Compound, Space group, System, Theory, Remark, Result, measured
(001)-oriented orthorhombic PtSi surface, -, 8.9 Å film, PBE, doubtful: it includes the strain energy of another functional's geometry, surface energy σ 1.60 J m⁻², -
(11-20)-oriented ordered PbS0.5Se0.5 surface, R-3m, 6.5 Å film, LDA, -, WF 4.67 eV, -
zinc-blende GaAs, F-43m, "(110) surface, 22.0 Å film", HSE06@PBE, -, electron affinity 3.78 eV, "electron affinity = 4.07 eV (single crystal, (110) face, photoelectric threshold minus gap)"
Sn3Se2S4, P-1, -, PBE+D3(BJ), -, electron effective mass 0.35 m0, -
CdCl2, R-3m, "two-dimensional (2D) nanosheet, 1 layer", HSE06@PBE, -, electron affinity 3.71 eV, -
CoNi2Si6, P-3m1, "(10-10) surface, 9.9 Å film", revPBE, doubtful: it includes the strain energy of another functional's geometry, surface energy σ 1.46 J m⁻², -
(001)-oriented Nb3Mo4 surface, C2/m, 7.1 Å film, PBE+rVV10L, doubtful: it includes the strain energy of another functional's geometry, surface energy σ 3.24 J m⁻², -
MoAl5, P6322, -, EAM (force field), -, volume per atom 17.0 Å^3/atom, volume = 15.43 Å³/atom (diffraction)
(100)-oriented Cd2Hg2ZnS5 surface, Imm2, 8.1 Å film, revPBE+D3, -, surface energy σ 0.52 J m⁻², -
(11-20)-oriented In4NP2As surface, R3m, 10.1 Å film, RPBE, -, electron affinity 4.27 eV, -
hcp Pt, P63/mmc, "(11-20) surface, 4.1 Å film", MEAM (force field), -, surface energy σ 2.00 J m⁻², Pt (Fm-3m): mean surface energy = 2.28 J/m² (solid at melting point)
TaMoC2, P-6m2, "neutral H interstitial, 36-atom cell, from the pure elements", r2SCAN, -, defect formation enthalpy ΔHf -0.27 eV, -